DFT results

V₂AlB₂ (Cmmm) (keeping the Mn₂AlB₂ lattice) was studied in v2-sregTM, where its calculated energy gap equals 0.00 eV.
Within r2SCAN, Ta3Nb4 (R3m) is found to have a density of electronic states g(E) within roughly 0.2 eV on either side of the Fermi level of 1.353 states/eV per atom.
Ti₂GaC (R3m) was studied in PBEsol, where its V/N equals 13.4 A^3/atom.
C2H16Ga9N (P21) was studied in r2SCAN+D3(BJ), where its calculated energy gap equals 2.30 eV.
Cu3As2O8 (P-1) (-0.75% uniaxial strain along [100]) was studied in HSE06 (remark: not the ground state), where its V/N equals 12.2 A^3/atom. In the lab, unstrained Cu3As2O8 (P21/c) shows a volume of 11.85 Å³/atom (diffraction).
Within r2SCAN, NbRu₅CoAl₅ (I4̄m2) is found to have a density of 8.168 g/cc, an avg. NN distance r_NN of 2.575 Å, a length of lattice vector a of 4.238 Å, a c-axis length of 17.93 Å and an average nearest-neighbor distance at the 14-coordinate Co site of 2.732 Å.
Within rev-vdW-DF2, AuI₃ (P2₁/c) is found to have an average I-site bond length (first coordination sphere) of 2.681 Å.
Within MACE-MPA-0 (machine-learned potential), CuMnS₂ (P6₃/mmc) is found to have an incompressibility of 64 GPa.
ZrFeCo (Imma) was studied in PBEsol+DMFT, where its calculated energy gap equals 0.00 eV.
Within PET-MAD-S 1.6 (machine-learned potential), Mg₂Hg₂ZnSe₅ (I4̄m2) is found to have a V/N of 26.9 A^3/atom.
Pb₈S₅SeTe₂ (P2/m) (under uniaxial strain of +1.5% in the [001] direction) was studied in SOGGA11, where its calculated energy gap equals 0.00 eV.
Within r2SCAN, Zr5Te4 (I4/m) (-4.5% biaxial strain in the (001) plane) is found to have a V/N of 24.1 A^3/atom. In experiments on unstrained Zr5Te4 (I4/m), the volume is 24.74 Å³/atom (293 K, diffraction).
La₂CoPt₃Ge₄ (P4̄m2) (moments aligned ferromagnetically) was studied in r2SCAN, where its density of electronic states g(E) within roughly 0.4 eV on either side of the Fermi level equals 0.462 states/eV per atom, its spin polarisation in the vicinity of the Fermi level equals 0.29 % and its largest single-site spin moment (m_max) equals 1.388 μB.
Ti₃VWN₅ (R3m) was studied in MACE-MPA-0 (machine-learned potential), where its elastic modulus C44 equals 156.4 GPa, its VRH Poisson's ratio equals 0.324, its aggregate compressional wave velocity V_P equals 7.077 km/s, its S-wave velocity of the polycrystalline material equals 3.611 km/s and its elastic Debye temperature θ_D equals 569.3 K.
CsK₃S₂ (I4̄2d) was studied in r2SCAN, where its electron effective mass equals 0.37 m0.
Within v2-sregTM, PdTe5 (C2/m) (+1% biaxial strain in the (001) plane) is found to have a density of electronic states g(E) within roughly 0.2 eV on either side of the Fermi level of 0.144 states/eV per atom.
GeP (R3̄m) was studied in r2SCAN+rVV10, where its density of electronic states g(E) within roughly 0.2 eV on either side of the Fermi level equals 0.033 states/eV per atom.
Within SCAN, NiGe (I4/mmm) (remark: doubtful: it includes the strain energy of another functional's geometry) is found to have an energy relative to the P213 phase of -34.68 meV per atom.
Within HSEsol, Pb₅S₂SeTe₂ (I4mm) (+2.4% (110) biaxial strain, out-of-plane dimension fixed) is found to have a calculated energy gap of 0.98 eV.
NbZr₂TiN₂ (Amm2) was studied in r2SCAN, where its density of electronic states g(E) within roughly 0.2 eV on either side of the Fermi level equals 0.429 states/eV per atom.
Within r2SCAN, Pd₄Cu₃Sn₂ (C2/m) (+2% (100) biaxial strain, out-of-plane dimension fixed) (remark: doubtful) is found to have a strain energy E_s of 12.15 meV per atom.
CuZn (Pmmn) was studied in r2SCAN, where its density of electronic states g(E) within roughly 0.2 eV on either side of the Fermi level equals 0.256 states/eV per atom.
ScMn₂In₄ (I4/mmm) was studied in MS-B86bl (remark: doubtful: it includes the strain energy of another functional's geometry), where its E_form equals -0.09 eV per atom.
PtP (R3̄m) was studied in r2SCAN-L, where its density of electronic states g(E) within roughly 0.2 eV on either side of the Fermi level equals 0.525 states/eV per atom and its average electron speed at the Fermi level equals 6.226 10⁵ m/s.